Calculated properties

At the r²SCAN+D3(BJ) level, InSiS₃ (P3̄1m) shows a calculated band gap of 1.66 eV. According to evGW0@r²SCAN, Sn₃SSe₅ (R3) (strained +2.4% in shear between [11̄00] and [112̄0]) has a calculated band gap of 1.46 eV. Experimentally, unstrained Sn3SSe5 (alloy, P-3m1) has an optical gap of 1.41 eV (300 K, piezoreflectance). According to HSE12+SOC, Li₂YO₆I (R3̄) has a calculated band gap of 5.51 eV. At the r²SCAN0 level, SeOF₂ (Pca2₁) (8 GPa) shows a calculated band gap of 5.82 eV. At the DFT (r2SCAN) level, HgSbO2I (P21/m) shows a calculated band gap of 1.94 eV. According to HISS, CdHfF₆ (Fm3̄m) (16 GPa) has a calculated band gap of 8.89 eV. At the DFT-LDA level, MoV₂S₆ (R3̄) (+2.4% [112̄0] uniaxial strain, lateral dimensions fixed) shows a calculated band gap of 0.00 eV. At the hybrid DFT (HSE06) level, K2YO6I (Fm-3m) (+3% biaxial strain in the (001) plane) shows a calculated band gap of 3.99 eV.